DFT results

According to DFT-PBEsol, a (0 0 1)-oriented ordered PtGe0.5Si0.5 surface [P21, no. 4] (16.3 Å thick) has a ⟨d_NN⟩ of 2.422 angstrom, a z_max − z_min of the slab's atomic positions of 14.18 angstrom and a separation of the closest pair of atoms of 2.395 angstrom. At the DFT-PBE level, C substituting for B in Co2B [I4/mcm] (1 in 8) shows a unit-cell edge length a of 4.942 angstrom, a cell length c of 4.291 angstrom, an average bond length at the dopant site (10 nearest neighbors) of 2.131 angstrom and a change in average atomic volume of -0.155 %. According to PBE+D3(BJ), a neutral sulfur vacancy defect (Vac_{S}) (site 3 of 3) in ordered WS1.5Te0.5 [P3m1, no. 156] (supercell size: 24 atoms, reference: pure elements) has an energy of formation of 3.80 eV. According to DFT-PBE, V substituting for Ti in ZrTiSi2 [Pmn21] (1 in 8) has a unit-cell edge length a of 3.725 angstrom, a length of lattice vector b of 6.741 angstrom, a cell length c of 5.174 angstrom, an average bond length at the dopant site (7 nearest neighbors) of 2.618 angstrom and a change in average atomic volume of -0.693 %. According to DFT-HSE06, the (010) surface of HfTiO4 [Pc] (4.7 Å film) has an IP of 8.91 eV. According to DFT-r2SCAN, neutral silicon on the tin site (Si_{Sn}) in ordered Si0.5Sn0.5 [P3m1, no. 156] (supercell of 36 atoms, under silicon-rich conditions) (remark: doubtful: it includes the strain energy of another functional's geometry) has an energy of formation of 0.53 eV. At the DFT-PBE level, arsenic incorporated on the carbon sublattice (As_{C}) in Li2Fe2CS [P4mm, no. 99] (1 of 4 replaced) (remark: doubtful) shows an electronic DOS in a window of about ±0.4 eV centered on the Fermi energy of 0.429 states/eV per atom. According to PBE0@PBE, a (11-20)-oriented RbLaCl4 surface [R-3m, no. 166] (5.1 Å thick) (remark: doubtful) has a calculated lowest direct bandgap of 8.766 eV. At the DFT-PBE level, neutral silicon on the nitrogen site (Si_{N}) (next to 4 Hf) in Hf5SiN8 [F-43m, no. 216] (28-atom host supercell) (remark: doubtful) shows a net spin magnetisation per cell of 0.100 Bohr magnetons and a maximum local spin moment of 0.026 Bohr magnetons. At the PBE+D3(BJ) level, a (11-20)-oriented Al2NP surface [R3m, no. 160] (6.9 Å thick) shows a conduction band minimum below the vacuum level of 3.76 eV. At the PET-MAD-S 1.6 (machine-learned potential) level, RbMgH3 [Pm-3m, no. 221] shows an atomic volume of 13.6 A^3/atom. According to DFT-PBEsol, a neutral gallium vacancy defect (Vac_{Ga}) in zinc-blende GaP (supercell of 32 atoms, under gallium-rich conditions) has an energy of formation of 4.40 eV. According to DFT-PBE, silicon incorporated on the antimony sublattice (Si_{Sb}) (next to 3 Al and 1 In) in In4AlP3Sb2 [Cm, no. 8] (1 of 6 replaced) (remark: doubtful: it includes the strain energy of another functional's geometry) has a ΔE_sub of 1.00 eV. According to DFT (LDA), CoPd [Pmmn, no. 59] has an electronic DOS in a window of about ±0.2 eV centered on the Fermi energy of 1.128 states/eV per atom, a mean magnitude of the group velocity on the Fermi surface of 2.872 10⁵ m/s, a spin polarisation in the vicinity of the Fermi level of -74.81 % and a maximum local spin moment of 1.805 Bohr magnetons. Experiment gives CoPd (phase not stated) an ordered moment of 1.97 μB (for Co, neutron diffraction). According to DFT-PBE, TiPdGe [P31m, no. 157] has an electronic DOS in a window of about ±0.4 eV centered on the Fermi energy of 0.661 states/eV per atom. According to DFT (LDA), the (010) surface of Pb2ZrTiO6 [Amm2] (16.1 Å film) has a conduction band minimum below the vacuum level of 3.12 eV. According to DFT (LDA), a neutral nitrogen interstitial (N_{i}) in Sc2InN3 [P-3m1, no. 164] (+3% equibiaxial strain in (0001) ∥ cubic {111}, supercell size: 24 atoms) has a displacement d_max of the most displaced host atom of 0.616 angstrom. According to DFT-PBEsol, SnGeO4 [I41md] has an atomic volume of 10.8 A^3/atom. At the DFT-PBE level, a neutral oxygen vacancy defect (Vac_{O}) (next to 3 In and 1 Zn) in InGaZnO4 [R3m, no. 160] (28-atom host supercell) shows an average outward displacement of the defect's nearest neighbors of -0.087 angstrom and a displacement d_max of the most displaced host atom of 0.253 angstrom. According to DFT-PBEsol, carbon incorporated on the boron sublattice (C_{B}) (next to 2 B) in CoNiB2 [Amm2, no. 38] (x_C = 12.5%) has a unit-cell edge length a of 2.924 angstrom, a length of lattice vector b of 2.947 angstrom, a cell length c of 7.133 angstrom, an average bond length at the dopant site (2 nearest neighbors) of 1.668 angstrom and a change in average atomic volume of -0.310 %. At the DFT (LDA) level, the (010) surface of ZrTiSi4 [Amm2] (3.6 Å film) shows an electronic DOS in a window of about ±0.2 eV centered on the Fermi energy of 1.021 states/eV per atom. According to DFT-PBEsol, the (11-20) surface of MgRuN2 [R3m] (9.8 Å film) has a conduction band minimum below the vacuum level of 3.59 eV. According to HSE06@PBE, YAl2N3 [P21/m, no. 11] has a calculated E_g of 2.76 eV. At the DFT-PBEsol level, a neutral Ge vacancy (site 2 of 3) in a sheet of GeP (36-atom cell) (remark: doubtful) shows a work function Φ of 5.32 eV. According to DFT-r2SCAN, a sheet of 1T-TiTe2 [P-3m1] (5 layers) has a work function Φ of 4.97 eV. In experiments on TiTe2 (1T-CdI2 type, P-3m1), the work function is 5.5 eV ((001) face, very-low-energy electron diffraction). At the LAK level, a (0 1 0)-oriented Ta2O5 surface [Cmmm, no. 65] (13.0 Å thick) shows a conduction band minimum below the vacuum level of 4.36 eV. Measurements on Ta2O5 (phase not stated) find an electron affinity of 3.3 eV. According to DFT-PBEsol, Mg2GeO4 [I-42d, no. 122] has a formation energy of -2.38 eV per atom. At the DFT-PBEsol level, a (0001)-oriented Ag surface [R-3m, no. 166] (4.7 Å thick) shows a ⟨d_NN⟩ of 2.870 angstrom, a z_max − z_min of the slab's atomic positions of 2.356 angstrom and a separation of the closest pair of atoms of 2.870 angstrom. According to DFT-PBEsol, Si5C3 [P-43m, no. 215] has an atomic volume of 12.5 A^3/atom. At the DFT-PBEsol level, glaserite-type K3NaSe2O8 shows a formation energy of -1.45 eV per atom. At the DFT (LDA) level, the (11-20) surface of ZnSnSb2 [R3m] (8.9 Å film) (remark: doubtful) shows an electronic DOS in a window of about ±0.2 eV centered on the Fermi energy of 0.098 states/eV per atom. According to DFT-PBEsol, a neutral Nb vacancy in δ′-NbN [P63/mmc] (36-atom cell, Nb-rich) has an energy of formation of 2.36 eV.